Computed values

Calculations on YNiSb in F-43m, No. 216 (+3% uniaxial deformation along [001]) with DFT-PBEsol yield a crystallographic density Dx of 7.121 g/cc, a mean distance to the closest neighbouring atom of 2.733 angstrom, a d_min(Sb–first shell) of 2.733 angstrom, a maximum first-shell bond length around antimony of 2.733 angstrom and a strain averaged over the two transverse directions of -0.531 %.

Calculations on InAl2N3 in P-3m1, No. 164 with DFT-PBEsol yield a crystallographic density Dx of 6.016 g/cc, a mean distance to the closest neighbouring atom of 2.097 angstrom, a lattice constant a of 3.003 angstrom, a c of 7.450 angstrom and a mean distance between the indium site and the 6 closest atoms of 2.264 angstrom.

Calculations on Ta2Si in P-3m1 with DFT-PBEsol yield a crystallographic density Dx of 12.58 g/cc, a mean distance to the closest neighbouring atom of 2.550 angstrom, a lattice constant a of 3.290 angstrom, a c of 5.492 angstrom and a mean distance between the silicon site and the 6 closest atoms of 2.550 angstrom. Measurements on Ta2Si (tetragonal, I4/mcm) find a density of 13.54 g/cm³ (X-ray density).

With DFT-PBEsol, we obtain for TiNi2Al in Fm-3m, No. 225 a crystallographic density Dx of 6.450 g/cc, a mean distance to the closest neighbouring atom of 2.524 angstrom, a lattice constant a of 5.828 angstrom and a mean distance between the nickel site and the 8 closest atoms of 2.524 angstrom. In the lab, TiNi2Al (Fm-3m) shows a density of 6.38 g/cm³ (DO3) and a = 5.87 Å.

Calculations on CsCl-type MgY with DFT-PBEsol yield a crystallographic density Dx of 3.542 g/cc, a mean distance to the closest neighbouring atom of 3.255 angstrom, a lattice constant a of 3.758 angstrom and a mean distance between the yttrium site and the 8 closest atoms of 3.255 angstrom. In the lab, MgY (Pm-3m) shows a = 3.8 Å (cubic, phase in as-cast multiphase Mg-Ca-Mn-Zr-Y alloy, XRD).

Calculations on AgZn2 in I4/mcm, No. 140 with DFT-PBEsol yield a crystallographic density Dx of 8.020 g/cc, a mean distance to the closest neighbouring atom of 2.596 angstrom, a lattice constant a of 6.074 angstrom, a c of 5.357 angstrom and a mean distance between the zinc site and the 15 closest atoms of 3.045 angstrom.

With DFT-PBEsol, we obtain for zinc-blende GaAs in F-43m (+1.5% biaxial strain in the (001) plane) a crystallographic density Dx of 5.206 g/cc, a mean distance to the closest neighbouring atom of 2.466 angstrom, a d_min(As–first shell) of 2.466 angstrom, a maximum first-shell bond length around arsenic of 2.466 angstrom and an out-of-plane strain normal to (001) of -1.420 %. As measured, unstrained GaAs (cubic, F-43m) has a density of 5307 kg/m³, or 5.307 g/cm³ (single crystal).

With DFT-PBEsol, we obtain for platinum monogermanide in P63/mmc, No. 194 a crystallographic density Dx of 13.12 g/cc, a mean distance to the closest neighbouring atom of 2.581 angstrom, a lattice constant a of 3.820 angstrom, a c of 5.360 angstrom and a mean distance between the germanium site and the 6 closest atoms of 2.581 angstrom.

With DFT-PBEsol, we obtain for Zr2CN in R-3m, No. 166 a crystallographic density Dx of 7.047 g/cc, a mean distance to the closest neighbouring atom of 2.304 angstrom, a lattice constant a of 3.263 angstrom, a c of 15.98 angstrom and a mean distance between the zirconium site and the 6 closest atoms of 2.307 angstrom.

With DFT-PBEsol, we obtain for Y3Mg2Tl in P-3m1 a crystallographic density Dx of 5.503 g/cc, a mean distance to the closest neighbouring atom of 3.170 angstrom, a lattice constant a of 5.289 angstrom, a c of 6.474 angstrom, a mean Tl–neighbor distance (8 nearest neighbors) of 3.236 angstrom and a mean Mg–neighbor distance (8 nearest neighbors) of 3.241 angstrom.

With DFT-PBEsol, we obtain for CaCu2Sb2 in P-3m1 a crystallographic density Dx of 6.145 g/cc, a mean distance to the closest neighbouring atom of 2.670 angstrom, a lattice constant a of 4.393 angstrom, a c of 6.640 angstrom and a mean distance between the copper site and the 4 closest atoms of 2.570 angstrom.

With DFT-PBEsol, we obtain for IrAgCu2 in P3m1 a crystallographic density Dx of 13.12 g/cc, a mean distance to the closest neighbouring atom of 2.574 angstrom, a lattice constant a of 2.672 angstrom, a c of 8.748 angstrom and a mean distance between the iridium site and the 12 closest atoms of 2.712 angstrom.

With DFT-PBEsol, we obtain for D022 tantalum trialuminide a crystallographic density Dx of 6.971 g/cc, a mean distance to the closest neighbouring atom of 2.709 angstrom, a lattice constant a of 3.831 angstrom, a c of 8.502 angstrom and a mean distance between the tantalum site and the 12 closest atoms of 2.810 angstrom. When it is measured, the density is 7.02 g/cm³ (given as specific gravity) and a = 3.851, c = 8.558 Å (D0_22).

Calculations on Sr3MgO4 in Pm-3m, No. 221 with DFT-PBEsol yield a crystallographic density Dx of 4.728 g/cc, a mean distance to the closest neighbouring atom of 2.489 angstrom, a lattice constant a of 4.978 angstrom, a mean Sr–neighbor distance (6 nearest neighbors) of 2.489 angstrom and a mean Mg–neighbor distance (6 nearest neighbors) of 2.489 angstrom.

Calculations on SrAgTeF in P4/nmm, No. 129 with DFT-PBEsol (remark: doubtful) yield a crystallographic density Dx of 6.500 g/cc and a c of 9.465 angstrom. In the lab, it shows c = 9.595 Å.

With DFT-PBEsol, we obtain for cubic perovskite potassium tantalate a crystallographic density Dx of 7.004 g/cc, a mean distance to the closest neighbouring atom of 2.161 angstrom, a lattice constant a of 3.991 angstrom and a mean distance between the tantalum site and the 6 closest atoms of 1.995 angstrom. Experimentally, it has a density of 7.022 g/cm³ (cubic perovskite, calculated from crystal structure) and a = 3.989 Å (perovskite, cubic, 298 K).

With DFT-PBEsol, we obtain for BeCuS2 in P-4m2, No. 115 a crystallographic density Dx of 3.681 g/cc, a mean distance to the closest neighbouring atom of 2.125 angstrom, a lattice constant a of 3.411 angstrom, a c of 5.299 angstrom and a mean distance between the copper site and the 4 closest atoms of 2.236 angstrom.

With DFT-r2SCAN, we obtain for ceria (CeO2) in Fm-3m (+2.25% biaxial strain in the (001) plane) a crystallographic density Dx of 6.896 g/cc, a mean distance to the closest neighbouring atom of 2.379 angstrom, a d_min(Ce–first shell) of 2.379 angstrom, a maximum first-shell bond length around cerium of 2.379 angstrom and an out-of-plane strain normal to (001) of -1.245 %. Measurements on unstrained CeO2 (Fm-3m) find a density of 7132 kg/m³ (296 K).

Calculations on YInN2 in P-4m2, No. 115 with DFT-PBEsol yield a crystallographic density Dx of 5.797 g/cc, a mean distance to the closest neighbouring atom of 2.199 angstrom, a lattice constant a of 3.650 angstrom, a c of 4.982 angstrom and a mean distance between the indium site and the 4 closest atoms of 2.187 angstrom.

Calculations on ZrSiC2 in R3m, No. 160 with DFT-PBEsol yield a crystallographic density Dx of 4.531 g/cc, a mean distance to the closest neighbouring atom of 1.969 angstrom, a lattice constant a of 3.284 angstrom, a c of 16.87 angstrom and a mean distance between the zirconium site and the 4 closest atoms of 2.142 angstrom.

With DFT-PBEsol, we obtain for KTaSe3 in Pm-3m, No. 221 a crystallographic density Dx of 5.896 g/cc, a mean distance to the closest neighbouring atom of 2.734 angstrom, a lattice constant a of 5.049 angstrom and a mean distance between the selenium site and the 2 closest atoms of 2.524 angstrom.

Calculations on SrMg2Bi2 in P-3m1, No. 164 with DFT-PBEsol yield a crystallographic density Dx of 5.867 g/cc, a mean distance to the closest neighbouring atom of 3.026 angstrom, a lattice constant a of 4.792 angstrom, a c of 7.889 angstrom and a mean distance between the strontium site and the 6 closest atoms of 3.400 angstrom.

Calculations on NbCu in P63/mmc, No. 194 with DFT-PBEsol yield a crystallographic density Dx of 8.116 g/cc, a mean distance to the closest neighbouring atom of 2.454 angstrom, a lattice constant a of 3.982 angstrom, a c of 4.662 angstrom and a mean distance between the niobium site and the 6 closest atoms of 2.578 angstrom.

With DFT-PBEsol, we obtain for marcasite-type copper diselenide a crystallographic density Dx of 6.501 g/cc, a mean distance to the closest neighbouring atom of 2.415 angstrom, a lattice constant a of 4.985 angstrom, a b lattice parameter of 6.100 angstrom, a c of 3.721 angstrom and a mean distance between the copper site and the 6 closest atoms of 2.523 angstrom. Experiment gives it a = 5.023, b = 6.196, c = 3.747 Å (diffraction, on the paper's own axes).